Experimentally, KAlO2 (Pbca) has a volume of 14.35 Å³/atom (300 K, diffraction). Within r2SCAN, cubic KAlO2 is found to have a V/N of 15.9 Å^3/atom. SrZnSe2 (P-4m2) was studied in r²SCAN+rVV10, where its V/N equals 30.6 Å^3/atom. Within r²SCAN+U, trigonal MnPdSeO6 (#163) is found to have a V/N of 10.9 Å^3/atom. tetragonal Hg2CdZnS4 (#82) was studied in r²SCAN+rVV10, where its V/N equals 23.7 Å^3/atom.